DFT results

Compound  Space group  System  Functional  Result  lab value
monoclinic Si5GeN8  Pm, no. 6  O_N center (site 2 of 8), 1 in every 16 substituted  PBE+D3(BJ)  calculated widest gap near the Fermi level 3.563 eV; calculated gap between filled and empty levels 0.000 eV  -
defect chalcopyrite CdGa2Se4  -  Zn_Ga center (site 1 of 2), 1 in every 10 substituted  GGA-PBEsol  calculated widest gap near the Fermi level 1.306 eV; calculated gap between filled and empty levels 0.000 eV  undoped CdGa2Se4 (I-4): band gap 2.43 eV
monoclinic Ge5STe4  Cm, no. 8  v_Te⁰ center (site 3 of 4), 30 atoms/cell  GGA-PBE  calculated widest gap near the Fermi level 0.228 eV; calculated gap between filled and empty levels 0.228 eV  -
cubic K4Br3Cl  Pm-3m, no. 221  S_Br center, 1 in every 12 substituted  HSE06+D3(BJ)  calculated widest gap near the Fermi level 2.867 eV; calculated gap between filled and empty levels 1.979 eV; net spin moment of the cell 1 μB; largest spin moment on one atom 0.507 μB  -
AlSb  -  v_Sb⁰ center, 32 atoms/cell  r2SCAN meta-GGA  calculated widest gap near the Fermi level 0.591 eV; calculated gap between filled and empty levels 0.000 eV  undoped AlSb (zincblende, F-43m): band gap 1.6 eV (0 K)
trigonal Zn2SSe  P3m1, no. 156  In_Zn center (next to 1 S and 3 Se), 1 in every 18 substituted  GGA-PBEsol  calculated widest gap near the Fermi level 1.267 eV; calculated gap between filled and empty levels 0.000 eV  -
cubic CsKAgGaF6  F-43m, no. 216  Rb_Cs center, 1 in every 4 substituted  PBE+D3(BJ)  calculated widest gap near the Fermi level 2.419 eV; calculated gap between filled and empty levels 2.419 eV  -
monoclinic Sn2HfGeSi2N8  Pm, no. 6  v_N⁰ center (site 1 of 8), 28 atoms/cell  DFT-LDA  calculated widest gap near the Fermi level 0.945 eV; calculated gap between filled and empty levels 0.000 eV  -
Zn5Se4Te  R3m  -  PBE+D2  calculated widest gap near the Fermi level 0.622 eV; calculated gap between filled and empty levels 0.622 eV  -
trigonal Mg2CdZnO4  P3m1, no. 156  v_Zn⁰ center, 32 atoms/cell  HSE06+D4  calculated widest gap near the Fermi level 1.682 eV; calculated gap between filled and empty levels 0.133 eV; net spin moment of the cell 2 μB; largest spin moment on one atom 0.476 μB  -
K2MoO4  Fd-3m  -  r2SCAN meta-GGA  calculated widest gap near the Fermi level 4.991 eV; calculated gap between filled and empty levels 4.991 eV  -
Si2GeO6  C2  neutral F interstitial, 36-atom cell  HSE06 hybrid DFT  calculated widest gap near the Fermi level 4.210 eV; calculated gap between filled and empty levels 2.109 eV; net spin moment of the cell 1 μB; largest spin moment on one atom 0.566 μB  -